compound, space group, system, theory, result, measured
Ta₂NbRu₃, "P4/mmm, No. 123", -, GGA-PBEsol, a-axis lattice constant 3.040 Å; lattice constant c 10.12 Å; volumetric mass density 13.46 g/cm3; ⟨dNN⟩ 2.685 Å; separation of the closest pair of atoms 2.636 Å, -
Sc₂TaNbO₈, "P2, No. 3", -, GGA-PBEsol, a-axis lattice constant 4.808 Å; b lattice parameter 5.673 Å; lattice constant c 5.090 Å, -
magnesium metasilicate, "C2/m, No. 12", -, GGA-PBEsol, a-axis lattice constant 10.69 Å; b lattice parameter 2.800 Å; lattice constant c 6.336 Å; β angle of the conventional unit cell 104.8 °, -
PdTeSe, "P3m1, No. 156", -, GGA-PBEsol, a-axis lattice constant 3.905 Å; lattice constant c 4.879 Å, -
RbKSe₃, "Cm, No. 8", -, GGA-PBEsol, a-axis lattice constant 10.74 Å; b lattice parameter 7.525 Å; lattice constant c 7.570 Å; volumetric mass density 3.923 g/cm3; ⟨dNN⟩ 2.784 Å; β angle of the conventional unit cell 90.43 °, -
fcc Fe, Fm-3m, -, GGA-PBE, a-axis lattice constant 3.481 Å; volumetric mass density 8.793 g/cm3; ⟨dNN⟩ 2.462 Å; mean nearest-neighbour (NN) distance of iron for a coordination number of 12 2.462 Å, "a = 3.6 Å (γ (fcc), high-temperature phase), density = 7.65 g/cm³ (γ, fcc, high-temperature phase)"
Mo₂SeTe₃, "Pmn2₁, No. 31", -, rev-vdW-DF2, a-axis lattice constant 3.486 Å; b lattice parameter 6.033 Å; lattice constant c 13.93 Å; volumetric mass density 7.411 g/cm3; ⟨dNN⟩ 2.641 Å; average interlayer spacing 6.964 Å, -
titanium dioxide, "Pnma, No. 62", -, GGA-PBE, a-axis lattice constant 5.985 Å; b lattice parameter 3.775 Å; lattice constant c 9.062 Å; volumetric mass density 2.591 g/cm3; ⟨dNN⟩ 1.843 Å; separation of the closest pair of atoms 1.787 Å, TiO2 (phase not stated): density = 4.2 g/cm³ (300 K)
antimony trisulfide, -, freestanding sheet, GGA-PBE, a-axis lattice constant 3.861 Å; b lattice parameter 11.04 Å; ⟨dNN⟩ 2.520 Å; height difference Δz between the highest and lowest atoms 4.985 Å; mean nearest-neighbour distance of S 2.532 Å, -
Ge₂S₃Se, -, "chlorine on the sulfur site (site 2 of 3) in a sheet, on 1 of 18 sublattice sites", GGA-PBE, a-axis lattice constant 3.512 Å; b lattice parameter 6.040 Å; height difference Δz between the highest and lowest atoms 3.110 Å; average distance from the impurity site to the 3 nearest atoms 2.708 Å; relative change in area per atom 0.682 %, -
Na₂Au, "I4/mcm, No. 140", -, GGA-PBEsol, a-axis lattice constant 7.280 Å; lattice constant c 5.559 Å, "a = 7.417, c = 5.522 Å (CuAl2 type)"
HfZrN₂O, "Cm, No. 8", -, r²SCAN, a-axis lattice constant 13.69 Å; b lattice parameter 3.265 Å; lattice constant c 8.175 Å; volumetric mass density 8.707 g/cm3; ⟨dNN⟩ 2.125 Å; β angle of the conventional unit cell 100.6 °, -
Al₈P₃As₅, "Cm, No. 8", "sulfur on the arsenic site (site 3 of 5), on 1 of 10 sublattice sites", GGA-PBE, a-axis lattice constant 26.00 Å; b lattice parameter 3.986 Å; lattice constant c 6.911 Å; average distance from the impurity site to the 4 nearest atoms 2.463 Å; lattice volume change on a per-atom basis -1.150 %, -
GeSb2Se2Te2, R3m, "Cl substituting for Se (6-fold site), 1 in 8", rev-vdW-DF2, a-axis lattice constant 4.166 Å; lattice constant c 39.99 Å; average distance from the impurity site to the 6 nearest atoms 3.081 Å; lattice volume change on a per-atom basis 0.505 %, -
In₃Ga₂P₂As₃, "R3m, No. 160", "silicon on the arsenic site (site 3 of 3), 11.1% Si substitution", r²SCAN, a-axis lattice constant 4.117 Å; lattice constant c 51.02 Å; average distance from the impurity site to the 4 nearest atoms 2.463 Å; lattice volume change on a per-atom basis -0.469 %, -
L12 Pt3In, Pm-3m, -, GGA-PBEsol, a-axis lattice constant 3.988 Å, a = 3.988 Å (diffraction)
rutile HfO2, P42/mnm, -, r²SCAN, a-axis lattice constant 4.838 Å; lattice constant c 3.220 Å; volumetric mass density 9.273 g/cm3; ⟨dNN⟩ 2.087 Å; separation of the closest pair of atoms 2.087 Å, HfO2 (phase not stated): density = 10.2 g/cm³
TiV₃O₈, "P2/m, No. 10", -, GGA-PBE, a-axis lattice constant 4.601 Å; b lattice parameter 2.871 Å; lattice constant c 9.222 Å; β angle of the conventional unit cell 90.35 °, -
4H-zinc sulfide, "P6₃mc, No. 186", "gallium on the zinc site (site 2 of 2), doped at 1 in 16, biaxially strained by +1.6% in the (0001) plane", GGA-PBEsol, a-axis lattice constant 3.847 Å; lattice constant c 12.35 Å; average distance from the impurity site to the 4 nearest atoms 2.427 Å; lattice volume change on a per-atom basis 0.542 %, -
Mg6SnZnO8, C2/m, "Al substituting for Mg (site 1 of 3), 8.33% Al", GGA-PBE, a-axis lattice constant 10.88 Å; b lattice parameter 6.173 Å; lattice constant c 5.450 Å; average distance from the impurity site to the 6 nearest atoms 1.950 Å; lattice volume change on a per-atom basis 0.912 %, -
MgAu2Al, P63/mmc, "Zn substituting for Al, 1 in 8", GGA-PBE, a-axis lattice constant 4.408 Å; lattice constant c 8.738 Å; average distance from the impurity site to the 6 nearest atoms 2.687 Å; lattice volume change on a per-atom basis 0.086 %, -
antifluorite magnesium plumbide, -, "aluminum on the lead site, 25% Al substitution", r²SCAN, a-axis lattice constant 6.780 Å; average distance from the impurity site to the 8 nearest atoms 2.859 Å; lattice volume change on a per-atom basis -1.902 %, -
CdHgSe₂, "Pmn2₁, No. 31", "aluminum on the mercury site, 25% Al substitution", GGA-PBE, a-axis lattice constant 4.415 Å; b lattice parameter 8.741 Å; lattice constant c 6.184 Å; average distance from the impurity site to the 4 nearest atoms 2.469 Å; lattice volume change on a per-atom basis -1.274 %, -
GeSnI₄, -, freestanding sheet, GGA-PBE, a-axis lattice constant 4.422 Å; b lattice parameter 7.733 Å; height difference Δz between the highest and lowest atoms 3.654 Å, -